First-principles data

## In3GaO6 [R3], -0.8% biaxial strain in the (0001) plane
MACE-MPA-0 (machine-learned potential) results
E(ε) − E(0): 1.571 meV/atom
direction-averaged in-plane stress σip (positive for tension): -2.563 GPa

## galena (PbS)
MACE-MPA-0 (machine-learned potential) results
volume per atom: 27.3 Å3/atom
lab value: volume = 26.06 Å³/atom (250 K, diffraction)

## HfPbSiGeO8 [Imm2]
PBEsol results
volume per atom: 10.9 Å3/atom

## diamond-cubic Ge [Fd-3m]
PW91 results
volume per atom: 23.9 Å3/atom
lab value: volume = 22.64 Å³/atom (298 K, diffraction)

## rhombohedral Al₃LaO₆ [R3], fixed InAl₃O₆ cell
PBE results
elastic stiffness constant C33: 392.3 GPa
elastic stiffness constant C44: 92.61 GPa
ν (Hill average): 0.280
longitudinal acoustic velocity (polycrystalline average): 8.531 km/s
isotropic aggregate VS: 4.720 km/s
Debye characteristic temperature from elastic data: 733.2 K

## InYSe₂Cl₂, 2D slab, fixed YInTe₂Cl₂ cell
PBE results
remark: doubtful
IP: 6.60 eV

## orthorhombic ordered Ge₁.₅Si₁.₅N₄ [Imm2]
PBE results
hole effective mass (harmonic mean over directions): 0.767 m0

## trigonal Ga₂InN₂Sb [P3m1]
PET-OMAD-S (machine-learned potential) results
elastic stiffness constant C44: 0.87 GPa
ν (Hill average): 0.393

## trigonal SiC [P3m1], ε_biax = +3% in the (10-10) plane
HSE06 results
theoretical band gap: 2.30 eV
lab value: unstrained SiC (phase not stated): band gap = 3.0 eV (300 K, hexagonal polytype, c = 15.117 A)

## tetragonal Zr₂LiScO₆ [I-42m]
PBEsol results
ρ: 4.446 g/cm³
average nearest-neighbor distance: 2.140 Å
lattice constant a: 5.474 Å
lattice parameter c: 8.235 Å
mean Li-site bond distance (CN = 20): 3.085 Å

## chalcopyrite GaAgTe₂
PET-MAD-S 1.6+D3(BJ) (machine-learned potential) results
volume per atom: 30.2 Å3/atom
lab value: volume = 29.51 Å³/atom (diffraction)

## 2H-WTe₂, ε_biax = +1.6% in the (0001) plane
rev-vdW-DF2 results
direction-averaged in-plane stress σip (positive for tension): 2.328 GPa